Computed values

Ba3GeS4 (Pm-3m); MACE-MPA-0 (machine-learned potential) (remark: without LO-TO splitting); highest zone-center phonon frequency: 188 cm⁻¹
Bi4PO4I (C2/m); SevenNet-l3i5 (machine-learned potential) (remark: without LO-TO splitting); highest zone-center phonon frequency: 446 cm⁻¹
delta-WN (P-6m2), +1.2% uniaxial strain along [1-100]; PET-MAD-S 1.6 (machine-learned potential) (remark: without LO-TO splitting); highest zone-center phonon frequency: 446 cm⁻¹
rock-salt zirconium mononitride (Fm-3m); DFT-PBEsol (remark: without LO-TO splitting); highest zone-center phonon frequency: 502 cm⁻¹
MoSiC2 (P6_3mc); PET-OMat-S (machine-learned potential) (remark: without LO-TO splitting); highest zone-center phonon frequency: 781 cm⁻¹
NiSi3P4 (I-42m), at 2 GPa; DFT-PBE (remark: without LO-TO splitting); highest zone-center phonon frequency: 499 cm⁻¹
zinc-blende gallium antimonide, in the AlSb lattice; DFT-PBE (remark: without LO-TO splitting); highest zone-center phonon frequency: 207 cm⁻¹ [experiment: GaSb (F-43m): highest zone-centre phonon 226 cm⁻¹ (by Raman scattering, on a bulk sample)]
WO2 (tungsten dioxide), isolated sheet; DFT-PBEsol (remark: without LO-TO splitting); highest zone-center phonon frequency: 715 cm⁻¹